[DD-RSH-CAM] Ba2In2O5 (space group Pmm2): calculated maximum gap around the Fermi energy = 2.631 eV, calculated HOMO-LUMO energy gap ΔE_HL = 2.631 eV; vs expt.: Ba2In2O5 (Ima2): optical gap 2.94 eV (at an unstated temperature, by diffuse reflectance spectroscopy, on a polycrystal)
[hybrid DFT (HSE06)] wurtzite-stannite Cu2CdSiSe4, Na substituting for Cd (Na_{Cd}), substituted fraction x = 1/4: calculated maximum gap around the Fermi energy = 1.729 eV, calculated HOMO-LUMO energy gap ΔE_HL = 0.000 eV
[hybrid DFT (HSE06)] AlB2P2As (space group P2_1, No. 4), neutral As-on-P antisite (As_{P}) (next to 4 B), 48-site supercell: calculated maximum gap around the Fermi energy = 0.938 eV, calculated HOMO-LUMO energy gap ΔE_HL = 0.938 eV
[hybrid DFT (HSE06)] triclinic cupric tungstate, In substituting for W (In_{W}), substituted fraction x = 1/4 (remark: not the ground state; doubtful): calculated maximum gap around the Fermi energy = 1.698 eV; vs expt.: undoped CuWO4 (triclinic, wolframite-related, P-1): band gap 2.3 eV (300 K, optical absorption)
[hybrid DFT (HSE06)] MgCd2Hg2S5 (space group I-4m2), Sb substituting for Mg, 1 in 5: calculated maximum gap around the Fermi energy = 1.231 eV, calculated HOMO-LUMO energy gap ΔE_HL = 0.000 eV
[hybrid DFT (HSE06)] Hf4TiSSe9, neutral Ti-on-Hf antisite (Ti_{Hf}) (site 2 of 4) in a sheet, 30-site supercell: calculated maximum gap around the Fermi energy = 1.110 eV, calculated HOMO-LUMO energy gap ΔE_HL = 1.110 eV
[hybrid DFT (HSE06)] AgInGeO4 (space group I-4, No. 82), neutral native O interstitial (O_{i}), 28-site supercell (remark: doubtful): calculated maximum gap around the Fermi energy = 0.736 eV
[hybrid DFT (HSE06)] Ca2SnO4 (dicalcium stannate) (space group Pbam, No. 55), Mg substituting for Sn (Mg_{Sn}), substituted fraction x = 1/4 (remark: doubtful: the cell isn't fully relaxed): calculated maximum gap around the Fermi energy = 3.075 eV, calculated HOMO-LUMO energy gap ΔE_HL = 1.188 eV, net spin magnetization integrated over the cell = 2 μB, maximum atom-resolved spin moment = 0.756 μB; vs expt.: undoped Ca2SnO4 (Pbam): band gap 5.05 eV
[HISS] BaB2GeO6 (space group R-3, No. 148): calculated maximum gap around the Fermi energy = 7.180 eV, calculated HOMO-LUMO energy gap ΔE_HL = 7.180 eV
[hybrid DFT (HSE06)] CsRbAg2HfSe4 (space group P2, No. 3), Sc substituting for Hf (Sc_{Hf}), substituted fraction x = 1/4: calculated maximum gap around the Fermi energy = 2.564 eV, calculated HOMO-LUMO energy gap ΔE_HL = 0.000 eV
[MGGAC] CdZn2STe2 (space group P3m1, No. 156), neutral Zn vacancy defect (Vac_{Zn}) (next to 4 Te), 24-site supercell: calculated maximum gap around the Fermi energy = 1.762 eV, calculated HOMO-LUMO energy gap ΔE_HL = 0.000 eV
[hybrid DFT (HSE06)] CsRb3Cd2Sn2 (space group Pm, No. 6), In substituting for Cd (In_{Cd}), x_In = 25%: calculated maximum gap around the Fermi energy = 0.271 eV, calculated HOMO-LUMO energy gap ΔE_HL = 0.000 eV
[DD-PBE0] γ-Si3N4 (space group Fd-3m): calculated maximum gap around the Fermi energy = 5.117 eV, calculated HOMO-LUMO energy gap ΔE_HL = 5.117 eV; vs expt.: band gap 5.05 eV (γ, spinel)
[DFT (LDA)] orthorhombic cadmium diphosphide, Li substituting for Cd (Li_{Cd}), substituted fraction x = 1/8: calculated maximum gap around the Fermi energy = 1.260 eV, calculated HOMO-LUMO energy gap ΔE_HL = 0.000 eV; vs expt.: undoped CdP2 (P43212): band gap 2.06 eV (single crystal, 300 K)
[hybrid DFT (HSE06)] SnGe3SeTe3 (space group Pm), In substituting for Sn, 1 in 4: calculated maximum gap around the Fermi energy = 0.201 eV, calculated HOMO-LUMO energy gap ΔE_HL = 0.000 eV
[DD-RSH-CAM] InGa3P3As (space group R3m, No. 160): calculated maximum gap around the Fermi energy = 1.150 eV, calculated HOMO-LUMO energy gap ΔE_HL = 1.150 eV
[hybrid DFT (HSE06)] GeCu2O4 (space group C2/c), Cr substituting for Ge, 1 in 4 (remark: doubtful): calculated maximum gap around the Fermi energy = 2.680 eV
[DD-RSH-CAM] AgCd2AlTe4 (space group I-42m, No. 121), Co substituting for Al (Co_{Al}), substituted fraction x = 1/4: calculated maximum gap around the Fermi energy = 1.572 eV, calculated HOMO-LUMO energy gap ΔE_HL = 0.000 eV, net spin magnetization integrated over the cell = 2 μB, maximum atom-resolved spin moment = 2.700 μB
[hybrid DFT (HSE06)] wurtzite-stannite MgCu2SiSe4, Be substituting for Cu (Be_{Cu}), substituted fraction x = 1/8 (remark: doubtful: the cell isn't fully relaxed): calculated maximum gap around the Fermi energy = 1.937 eV, calculated HOMO-LUMO energy gap ΔE_HL = 0.000 eV
[hybrid DFT (HSE06)] HgZn2SeTe2 (space group P1, No. 1), neutral native Hg interstitial (Hg_{i}), 24-site supercell: calculated maximum gap around the Fermi energy = 0.375 eV, calculated HOMO-LUMO energy gap ΔE_HL = 0.375 eV
[hybrid DFT (HSE06)] cubic cadmium peroxide (space group Pa-3, No. 205), N substituting for O (N_{O}), substituted fraction x = 1/16 (remark: doubtful): calculated maximum gap around the Fermi energy = 1.226 eV
[hybrid DFT (HSE06)] Ga7As5Sb2 (space group Imm2, No. 44): calculated maximum gap around the Fermi energy = 0.620 eV, calculated HOMO-LUMO energy gap ΔE_HL = 0.620 eV
[hybrid DFT (HSE06)] Na3HS2O8 (space group P2_1/c, No. 14), N substituting for O (N_{O}) (site 2 of 8), substituted fraction x = 1/32: calculated maximum gap around the Fermi energy = 3.976 eV, calculated HOMO-LUMO energy gap ΔE_HL = 2.934 eV, net spin magnetization integrated over the cell = 1 μB, maximum atom-resolved spin moment = 0.302 μB
[DFT (LDA)] RbAuI4O12 (space group C2, No. 5), neutral native O interstitial (O_{i}), 36-site supercell: calculated maximum gap around the Fermi energy = 1.234 eV, calculated HOMO-LUMO energy gap ΔE_HL = 1.234 eV; vs expt.: undoped RbAuI4O12 (C2): band gap 2.5 eV
[DFT-PBEsol] Cs4LiNi5S8 (space group P1, No. 1), intermediate pair (remark: doubtful: the moment doesn't fit the electron count, so bands are partly filled on this k-mesh): calculated maximum gap around the Fermi energy = 0.498 eV, calculated HOMO-LUMO energy gap ΔE_HL = 0.000 eV
[r2SCAN+D3(BJ)] Fr2LaAgBr6 (space group Fm-3m), neutral Br vacancy, 40-atom cell: calculated maximum gap around the Fermi energy = 1.286 eV, calculated HOMO-LUMO energy gap ΔE_HL = 0.997 eV
[hybrid DFT (HSE06)] Cd7HgS7Se (space group Cm, No. 8), Al substituting for Cd (Al_{Cd}) (site 4 of 5), substituted fraction x = 1/14: calculated maximum gap around the Fermi energy = 1.617 eV, calculated HOMO-LUMO energy gap ΔE_HL = 0.000 eV
[hybrid DFT (HSE06)] CdZn2Se2Te (space group P3m1, No. 156): calculated maximum gap around the Fermi energy = 1.504 eV, calculated HOMO-LUMO energy gap ΔE_HL = 1.504 eV
[HSE06+D3(BJ)] O2I (space group P21/c), neutral O vacancy (site 1 of 4), 24-atom cell: calculated maximum gap around the Fermi energy = 2.488 eV, calculated HOMO-LUMO energy gap ΔE_HL = 2.488 eV
[vdW-DF2] CsVMo2O8 (space group P-3, No. 147), Nb substituting for Mo (Nb_{Mo}), substituted fraction x = 1/6 (remark: doubtful: the cells may differ in a second way, such as a distortion that only some of them made, so their differences needn't come from the stated change): calculated maximum gap around the Fermi energy = 1.786 eV, calculated HOMO-LUMO energy gap ΔE_HL = 0.163 eV
[HSE06+D3(BJ)] CdSn3Zn2O6 (space group Cm, No. 8), neutral Zn-on-Sn antisite (Zn_{Sn}) (site 3 of 3), 24-site supercell: calculated maximum gap around the Fermi energy = 1.765 eV, calculated HOMO-LUMO energy gap ΔE_HL = 1.765 eV
[HSEsol] SiO2 (silicon(IV) oxide) (space group P6_322, No. 182), Zn substituting for Si (Zn_{Si}), substituted fraction x = 1/12: calculated maximum gap around the Fermi energy = 5.469 eV, calculated HOMO-LUMO energy gap ΔE_HL = 1.134 eV, net spin magnetization integrated over the cell = 2 μB, maximum atom-resolved spin moment = 0.474 μB; vs expt.: undoped SiO2 (quartz, P3121): band gap 9.0 eV (approximate)